Computed values

- WSe3O12 (space group C2), ε_[001] = -1%, uniaxial: PBEsol V/N 9.7 Å3/atom
- ordered Na2Li2Hf0.5Ti0.5O4 (space group P-1): MACE-MPA-0 (machine-learned potential) ΔHf -2.38 eV atom⁻¹
- NaCl-type NpP: PBEsol crystal density 10.57 g/cm^3, mean nearest-neighbour distance 2.761 angstrom, cell parameter a 5.522 angstrom, average of the 6 shortest interatomic distances from the P site 2.761 angstrom; vs observed: a = 5.615 Å (300 K)
- CsMgAlP2 (space group C2/m): PBEsol (remark: without LO-TO splitting) highest Γ-point phonon frequency 420 cm^-1